We ran HISS on the F3Ni (11-20) surface (R-3) (12.0 Å thick) and found that its IP is 11.14 eV.

We ran r²SCAN+SOC on the point defect Zn_Al (10-fold site) in Al2Ni (I4/mmm) (1 of 20 replaced) and found that its DOS within ~0.4 eV of E_F is 0.380 states/eV per atom.

We ran hybrid DFT (HSE06) on MgSnZr (P4/nmm) (remark: doubtful: it includes the strain energy of another functional's geometry) and found that its formation enthalpy is -0.37 eV atom⁻¹.

When a sheet of LaH2I (P-3m1) (2 layers) is calculated with HSE06+D3, the E_vac − E_CBM is 3.48 eV.

We ran r²SCAN+rVV10 on Cr substituting for Si (site 2 of 2) in two-layer pseudowollastonite (CaSiO3) (C2/c) (1 in 6) (remark: doubtful: it includes the strain energy of another functional's geometry) and found that its substitutional energy is 3.57 eV.

We ran DFT (r2SCAN) on CdO3Sn (Pnma) and found that its direction-averaged hole mass m_h (harmonic mean) is 1.955 m_e.

When HLuO (R-3m) is calculated with DFT-PBEsol, the direction-averaged hole mass m_h (harmonic mean) is 0.740 m_e.

We ran B3LYP on a neutral H interstitial in PbAl2TiO6 (C2/c) (40-atom cell) and found that its computed max. energy gap near E_F is 3.539 eV, its computed occupied-unoccupied gap is 1.502 eV, its total magnetic moment per cell is 1 μB and its largest on-site spin moment is 0.174 μB.

When the (100) surface of La3CoBi (I4/mcm) (7.4 Å film) is calculated with MACE-MPA-0 (machine-learned potential) (remark: doubtful), the γ_surf is 0.63 J/m2.

We ran HSE12s on MoSe4Sn (Cm) and found that its DOS within ~0.4 eV of E_F is 0.378 states/eV per atom.

When Cl4Zr (P2/c) is calculated with r²SCAN+D3(BJ), the V/N is 27.3 Å3/atom. Experiment gives Cl4Zr (P2/c) a volume of 27.82 Å³/atom (diffraction).

We ran DFT-PBEsol on the point defect O_N in Li3N (P6/mmm) (1 of 8 replaced) (remark: doubtful: the moment doesn't fit the electron count, so bands are partly filled on this k-mesh) and found that its computed max. energy gap near E_F is 0.632 eV and its computed occupied-unoccupied gap is 0.000 eV. In the lab, undoped Li3N (P6/mmm) shows a band gap of 2.2 eV (300 K).

When Li substituting for Pt in a sheet of PtTeSe4 (12.5% Li) is calculated with DFT-PBEsol, the E_vac − E_F is 5.21 eV.

When the (11-20) surface of Au2Cu3InSn6 (R-3) (3.7 Å film) is calculated with HSE12s (remark: doubtful), the DOS within ~0.2 eV of E_F is 0.256 states/eV per atom.

We ran PET-MAD-S 1.6 (machine-learned potential) on Mg2Pb2Se2SnTe3 (Imm2) and found that its highest Γ-point phonon frequency of the simulation cell is 226.6 cm⁻¹.

We ran r²SCAN+D3(BJ) on the point defect Bi_Ge (site 1 of 2) in GeS2 (Fdd2) (1 of 12 replaced) and found that its total magnetic moment per cell is 1 μB and its largest on-site spin moment is 0.229 μB.

We ran DFT (r2SCAN) on GaLa2Ni2 (C2/c) and found that its computed band gap E_g is 0.00 eV.

When the neutral point defect C_i in Mg2NSnY (P4/mmm) (30-site supercell) is calculated with TM, the DOS within ~0.4 eV of E_F is 0.118 states/eV per atom.

When Co3RhRu3 (R3m) is calculated with DFT-PBEsol, the computed band gap E_g is 0.00 eV.

We ran r²SCAN+SOC on the (111) surface of UGe3 (Pm-3m) (9.6 Å film) and found that its E_vac − E_F is 4.07 eV.

When Cd substituting for Ga in Sc6Ga2N (Fm-3m) (1 in 8) is calculated with DFT (LDA) (remark: doubtful: it includes the strain energy of another functional's geometry), the substitutional energy is 0.62 eV.

We ran HSE06+D3(BJ) on a sheet of Te2Se (R3m) (1 layer) (remark: doubtful) and found that its E_vac − E_CBM is 4.81 eV.

We ran DFT-PBEsol on Zr6FeBi2 (P31m) and found that its DOS within ~0.4 eV of E_F is 0.977 states/eV per atom.

We ran r²SCAN+rVV10 on the neutral point defect Te_Sb in rhombohedral Ge4Sb2Te7 (52-site supercell) and found that its average outward displacement of the defect's nearest neighbors is 0.035 Å and its largest displacement of a host atom is 0.130 Å.